amorphous InGaZnO4, O atom (bonded to 1 In, 1 Ga and 1 Zn; 2.77 Å from the defect) at an O vacancy holding one H (charge -1; as H on metal; the missing O was bonded to 2 Ga and 1 Zn; nearest metals Ga at 1.9 Å, Zn at 2.1 Å, Ga at 2.7 Å, Ga at 3.1 Å and Zn at 3.4 Å) / r²SCAN (remark: not checked against measurements; a learned potential made the glass; it may ionize in a larger cell; metals trap two of the electrons, and in HSE06 such forms are almost never as stable as charge +1; without the cell's charged background, about 0.2 eV higher per unit of positive charge; with the core hole its sign may differ) / initial-state O 1s binding-energy shift (relative to its element's mean in the defect-free film) -0.20 eV / initial-state O 1s binding-energy shift (relative to the same atom without the defect) -0.06 eV
wz-Al$_{0.67}$Sc$_{0.33}$N:Mg,Si with 8.33% Mg and 8.33% Si as percentages of all cation sites, stress-free, one quasi-random Al24Sc16Si4Mg4N48 cell / LDA (remark: the same calculation in HSE06 missed its lab check) / calculated band gap (counting any defect levels) 2.5 eV
B-doped wurtzite AlN with B on 8.33% of cation sites, (0001) film at +1% biaxial strain, one quasi-random Al44B4N48 cell / r2SCAN+rVV10 / mean Bader charge of Al 2.50 e / mean Bader charge of B 2.18 e / mean Bader charge of N -2.47 e
amorphous SiO2 with 4.1 OH per nm², reaction O-H* + (O)2SiH(NMe2)* → (O)3SiH* + HNMe2 (later ligand exchange; following O-H* + SiH(NMe2)3 → O-SiH(NMe2)2* + HNMe2 and then O-H* + O-SiH(NMe2)2* → (O)2SiH(NMe2)* + HNMe2; the grafted Si is bonded to two O of the surface), 1.45 nm² cell / transition-state theory on r2SCAN+rVV10 (remark: this method missed its lab check on barriers; may be largely strain; one patch of a glass that a learned potential made; the products lie above the transition state) / log10 of the rate constant of crossing the barrier in s⁻¹ (100 °C) 3.7 / log10 of the rate constant of crossing the barrier in s⁻¹ (200 °C) 5.4 / log10 of the rate constant of crossing the barrier in s⁻¹ (300 °C) 6.5 / log10 of the rate constant of crossing the barrier in s⁻¹ (400 °C) 7.3
bare RuAl(110), C atom (bonded to H, 2 C and Ru, and to Ru of the surface) of intact adsorbed Ru(EtCp)2, coverage 1.00 per nm² / r2SCAN ΔSCF on r2SCAN+rVV10 geometries (remark: its lab check passed, but had no case like this; partly dissociated, with a bond stretched by over 18%; at best metastable, as a reacted form is lower) / core-level C 1s binding energy (from the Fermi level, calibrated to one measured line) 284.77 eV
LuIrGe [Pnma], axes b < a < c / r²SCAN / lattice constant a 6.696 Å / lattice constant b 4.216 Å / lattice constant c 7.554 Å [expt.: a = 6.681, b = 4.202, c = 7.544 Å (diffraction, on the paper's own axes)]
interfacial C in the Rh(111)/N-TaN(0001) coincidence interface (N-terminated TaN, WC structure type), substituting for Rh 0.3 Å from the interface plane, one solute atom per 1.00 nm², matched at 16:13 surface cells, rotated by 13.9°, TaN strained by 1.5% and 1.5% / r²SCAN (remark: not checked against measurements; an idealized interface, with no sites tried inside the TaN; the solute relaxes over 1 Å off that site) / segregation energy from an interstitial site in bulk Rh (negative if bound) 0.55 eV
an adatom of S on the S face on free-standing monolayer WSSe (Janus 2H) / r2SCAN+rVV10 / most stable charge with Fermi level in mid gap 0.00 e